Simulation summary

LDA run on rhombohedral perovskite lanthanum aluminum oxide, +2.4% [1-100] uniaxial strain finished: volume = 10.7 Å³/atom; vs experiment: unstrained LaAlO3 (R-3c): volume 10.85 Å³/atom (diffraction)
rev-vdW-DF2 run on orthorhombic Sn6SSe5 (Amm2, No. 38), biaxially strained by -1% in the (001) plane finished: energy relative to the unstrained cell = 2.166 meV/atom, mean in-plane stress, positive in tension = -1.245 GPa
PBEsol run on tetragonal VTiTaC3 (I4mm, No. 107), biaxially strained by -0.8% in the (001) plane finished: lattice constant a = 3.024 Å, lattice constant c = 12.90 Å, density = 8.889 g/cm³, mean distance to the nearest neighbour = 2.086 Å, shortest distance from Ti to its first shell of neighbours = 2.076 Å, longest distance from Ti to its first shell of neighbours = 2.223 Å
PBE run on tetragonal KLaZr2O6 (P4/mmm, No. 123), 10 GPa (remark: doubtful) finished: hole mass (harmonic mean over directions) = 1.341 m_e
PBE run on V6O13 (C2/m) finished: volume = 11.6 Å³/atom; vs experiment: volume 11.49 Å³/atom (diffraction)
PBE+D3(BJ) run on monoclinic Sn3S4Se2 (Cm, No. 8), biaxially strained by -2.25% in the (001) plane (remark: doubtful) finished: mean electron effective mass = 0.32 m_e
r2SCAN run on orthorhombic CdHg4Se5 (Imm2, No. 44) finished: bulk modulus = 50 GPa
PBE run on tetragonal Sr3Ti2SnO9 (P4/mmm, No. 123), -2.4% [100] uniaxial strain (remark: doubtful) finished: hole mass (harmonic mean over directions) = 1.181 m_e